Calculated properties

## U3B2N3 (space group Cmmm), anion: N
r2SCAN results
energy of hydrolysis to NH3: -2.59 eV per H₂O

## Ba2AuBi (space group Fm-3m)
HSE06 with spin-orbit coupling results
band gap by HSE06 with spin-orbit coupling: 0.56 eV
inversion energy by HSE06 (negative if inverted): 0.86 eV

## Mn2GeSe4 (space group I-42m)
r2SCAN results
magnetic moment: 0.00 μB per atom

## MgNbVB6 (space group P-6m2)
r2SCAN results
volume: 8.7 Å³ per atom

## lithium calcium borate (LiCaBO3) (space group P-6)
r2SCAN results
calculated band gap: 4.81 eV

## zinc indium selenide (ZnIn2Se4) (space group I-4)
r2SCAN results
volume: 27.5 Å³ per atom
expt.: volume 26.60 Å³/atom (diffraction)

## PrNiTeO6 (space group Pna21)
r2SCAN results
remark: 4f levels left out
calculated least direct gap: 0.44 eV

## MgZrF6 (space group R-3)
r²SCAN+rVV10 results
density: 3.48 g/cm³
energy above competing phases: 18 meV/atom

## Ca4VO5 (space group R-3m)
r²SCAN+U results
volume: 12.9 Å³ per atom

## EuTl3 (space group Pm-3m)
PBE results
largest atomic moment: 6.87 μB
magnetisation: 0.00 T
size of the spin polarisation at Fermi level: 0.0 %
lead of parallel spins over the best other order: -9 meV per magnetic atom

## cubic aluminum fluoride
r2SCAN results
formation energy: -3.86 eV per atom
expt.: AlF3 (R-3c): formation enthalpy -356.3 kcal/mol (298 K)

## Pd2TiIn (space group Fm-3m)
r2SCAN results
magnetic moment: 0.00 μB per atom

## OH2I2Cl (space group C2), spin polarisation off
r²SCAN+D4 results
density: 3.56 g/cm³

## SrAcCuH6 (space group P3m1)
r²SCANh results
volume: 11.6 Å³ per atom

## NaLiTa2S4 (space group Pnnm)
r2SCAN results
magnetic moment: 0.00 μB per atom

## Cu3OCl4 (space group P2/c)
rev-vdW-DF2 results
largest atomic moment: 0.42 μB
magnetisation: 0.00 T
lead of parallel spins over the best other order: -37 meV per magnetic atom